Computed values

We ran PBEsol on Sb2S [Cmce, orthorhombic] and found that its average volume per atom is 25 A^3/atom. We ran LDA on SiGe [Cm] (at 1 GPa) and found that its average volume per atom is 22 A^3/atom. We ran PBEsol on Zn2SnGeO6 [R3] and found that its cell parameter a is 5.161 Å, its c lattice constant is 13.58 Å, its calculated density is 6.649 g cm⁻³ and its average distance from each atom to its closest neighbor is 1.944 Å. When WSiC2 [Cm, monoclinic] is calculated with PET-OMat-S (machine-learned potential), the average volume per atom is 12 A^3/atom. When 2H-aluminium phosphide is calculated with WC, the average volume per atom is 21 A^3/atom. In the lab, unstrained GaN (P63mc) shows a volume of 11.52 Å³/atom (diffraction). When wurtzite gallium(III) nitride [P63mc, hexagonal] ((0001) biaxial strain, ε = +1.5%) is calculated with Tersoff (force field), the average volume per atom is 12 A^3/atom. When Sc2InN3 [C2/m] is calculated with PET-OMAD-S (machine-learned potential), the ΔH_f is -1.3 eV atom⁻¹. When monostrontium ruthenate (SrRuO3) [Cmcm, orthorhombic] is calculated with vdW-DF-C09, the ΔH_f is -2.1 eV atom⁻¹. When intermetallic Ti12Zn2TlSn [P-6m2, hexagonal] is calculated with r²SCAN, the average volume per atom is 17 A^3/atom. We ran PBE on ordered In0.5Al1.5O3 [R-3, rhombohedral] and found that its cell parameter a is 4.996 Å, its c lattice constant is 27.14 Å, its calculated density is 4.955 g cm⁻³ and its average distance from each atom to its closest neighbor is 1.912 Å. We ran PBEsol on ordered Sn0.5Ge0.5 [Pmna, orthorhombic] (+1% (001) biaxial strain, out-of-plane dimension fixed) and found that its N(E) within ~0.2 eV of E_F is 0.109 states/eV per atom, its ΔE vs. the undeformed cell is 1.746 meV atom⁻¹ and its average in-plane normal stress (+ tensile, − compressive) is 1.100 GPa. We ran EAM (force field) on intermetallic MgPd6Au [P4/mmm, tetragonal] and found that its average volume per atom is 16 A^3/atom. When intermetallic Zr3Ag3Zn2 [Pmm2, orthorhombic] is calculated with LDA (remark: doubtful: it includes the strain energy of another functional's geometry), the ΔH_f is -0.1 eV atom⁻¹. We ran PBEsol on intermetallic PdIn2 [Immm, orthorhombic] and found that its N(E) within ~0.2 eV of E_F is 0.231 states/eV per atom and its mean carrier speed at the Fermi energy is 11.32 10⁵ m/s. When a two-dimensional structure of ordered In0.5Ga0.5Se (at the lattice parameters of InGaS2) is calculated with PBEsol, the average distance from each atom to its closest neighbor is 2.514 Å, the thickness between the outermost atoms is 5.252 Å and the avg. NN distance at the Se site (3 neighbors) is 2.514 Å. When a sheet of TiSe2 is calculated with PBEsol, the N(E) within ~0.2 eV of E_F is 0.306 states/eV per atom and the average in-plane Young's modulus of the sheet is 61.59 N/m.